## LuGaAl2O6 (R3)
PW91 results
remark: doubtful: it includes the strain energy of another functional's geometry
excess enthalpy over a mechanical mixture of R32 LuAlO₃ and R32 GaAlO₃: -2.009 meV/atom

## HfZrTa2O8 (Pm), neutral O interstitial, 24-atom cell, from the pure elements
SevenNet-0 (machine-learned potential) results
remark: doubtful
ΔEf: -3.15 eV

## ScInSi₂O₇ (C2, no. 5)
DFT-LDA results
electron band mass: 0.55 m_0

## ordered In₀.₅Ga₀.₅Sb(112̄0) (P3m1, no. 156), 4.5 Å thick film
r²SCAN results
remark: doubtful: it includes the strain energy of another functional's geometry
surface energy γ: 0.36 J m⁻²

## RuNiGeSi (P2₁/m, no. 11)
SevenNet-0 (machine-learned potential) results
isotropic shear modulus μ (Hill approximation): 46.08 GPa
isotropic Young's modulus in the Voigt–Reuss–Hill (VRH) scheme: 126.6 GPa

## ordered Ga₀.₅Al₀.₅As (P2/m, no. 10), neutral vacant gallium site, pure-element reservoirs, 32-atom supercell
GGA-PBE results
remark: doubtful: it includes the strain energy of another functional's geometry
ΔEf: 2.11 eV

## ZrTiO4 (I-4m2), (100) surface, 3.9 Å film
GGA-PBEsol results
E_vac − E_CBM: 3.56 eV

## PbS₂ (I4/mcm, no. 140), neutral vacant lead site, supercell of 24 atoms, under sulfur-rich conditions
DFT-LDA results
remark: doubtful: it includes the strain energy of another functional's geometry
ΔEf: 0.55 eV

## ordered Ge₀.₂₅Si₀.₇₅O₂ (Cmmm, no. 65), neutral germanium on the silicon site (site 1 of 2), pure-element reservoirs, 24-atom supercell
r²SCAN results
remark: doubtful: it includes the strain energy of another functional's geometry
ΔEf: 3.12 eV

## LaYO₃(112̄0) (P3̄m1, no. 164), 7.5 Å thick film
LAK results
ionization potential (IP): 4.38 eV

## MgCd₄HgS₆ (Cm, no. 8)
LAK results
calculated bandgap: 1.81 eV

## Co₂NiSi₆(100) (I4/mmm, no. 139), 7.5 Å thick film
GGA-PBEsol results
mean nearest-neighbor separation: 2.292 angstrom
z_max − z_min of the slab's atomic positions: 5.943 angstrom
minimum atomic pair distance r_min: 2.246 angstrom

## TaN, (112̄0) slab, approx. thickness 7 Å, Mo instead of the outermost Ta
DFT-LDA results
net magnetic moment μ: 0.00 μB/atom

## Sn₃SiGe₈ (P31m, no. 157)
r²SCAN results
density of electronic states g(E) within roughly 0.4 eV on either side of the Fermi level: 0.081 states/eV per atom
excess enthalpy over a mechanical mixture of P3m1 SnGe₃ and P3m1 SnSi₃: 5.507 meV/atom

## β-Ga₂O₃(100) (C2/m, no. 12), 11.9 Å thick film
DFT-LDA results
surface energy γ: 0.86 J m⁻²

## ordered Mg₀.₅Zn₀.₅Se(112̄0) (P3m1, no. 156), 4.1 Å thick film
PET-OMat-S+D3(BJ) (machine-learned potential) results
surface energy γ: 0.49 J m⁻²

## NbS (P-6m2), (11-20) surface, 4.9 Å film
GGA-PBEsol results
surface energy γ: 1.30 J m⁻²

## W₃GeSi₅ (Fmm2, no. 42)
optB88-vdW results
density of electronic states g(E) within roughly 0.4 eV on either side of the Fermi level: 0.142 states/eV per atom

## fct FePt(101), 8.7 Å thick film
GGA-PBEsol results
net magnetic moment μ: 1.65 μB/atom

## La₂PbSnO₆ (R3̄, no. 148), lead-site indium, site fraction 1/4
GGA-PBE results
cell spin magnetic moment: 1 μ_B
largest on-site spin moment: 0.194 μ_B

## GeSb₂Se₄ (R3m, no. 160), 2D form, number of layers: 1
rev-vdW-DF2 results
ΔHf: -0.21 eV atom⁻¹

## ordered Ga₀.₄Al₀.₆As₀.₈Sb₀.₂(112̄0) (R3m, no. 160), 6.1 Å thick film
GGA-PBEsol results
mean nearest-neighbor separation: 2.467 angstrom
z_max − z_min of the slab's atomic positions: 4.938 angstrom
minimum atomic pair distance r_min: 2.429 angstrom

## GeSnO4 (Cmmm)
MACE-MPA-0+D3(BJ) (machine-learned potential) results
ΔHf: -1.87 eV atom⁻¹

## CsSnI₃ (Pnma, no. 62)
PBE0 results
calculated bandgap: 3.44 eV

## GeSi2N4 (P21/m)
GGA-PBE results
remark: doubtful: it includes the strain energy of another functional's geometry
ΔHf: -0.73 eV atom⁻¹

## Ca2ZnCoSi4O12 (C2)
PET-OMat-S (machine-learned potential) results
volume: 11.5 Å³ per atom

## ordered Ta₀.₅Nb₀.₅C (P4/mmm, no. 123), neutral niobium on the tantalum site, pure-element reservoirs, 32-atom supercell
GGA-PBEsol results
ΔEf: 0.09 eV

## CsCuO (Cmcm)
GGA-PBEsol results
lattice constant a: 5.890 angstrom
cell length b: 10.37 angstrom
c: 4.961 angstrom
crystal density: 4.659 g/cm3
mean nearest-neighbor separation: 2.214 angstrom
minimum atomic pair distance r_min: 1.816 angstrom
measured: a = 5.899, b = 10.238, c = 5.086 Å (diffraction, on the paper's own axes)

## ordered AlP₀.₇₅As₀.₂₅ (Pm, no. 6), neutral aluminum on the phosphorus site (site 1 of 3), periodic cell with 32 atoms
PBE0@PBE results
calculated energy gap between occupied and unoccupied states: 1.162 eV
cell spin magnetic moment: 2 μ_B
largest on-site spin moment: 0.197 μ_B

## LaYScAlO₆ (R3, no. 146)
GGA-PBEsol results
remark: doubtful: it includes the strain energy of another functional's geometry
ΔHf: -3.46 eV atom⁻¹

## 2H-WTe₂, 2D form, 2L
rVV10 results
cleavage energy: 0.47 J m⁻²

## L10 MnPd (P4/mmm, no. 123), neutral manganese on the palladium site, supercell of 32 atoms, under palladium-rich conditions
GGA-PBE results
ΔEf: 1.82 eV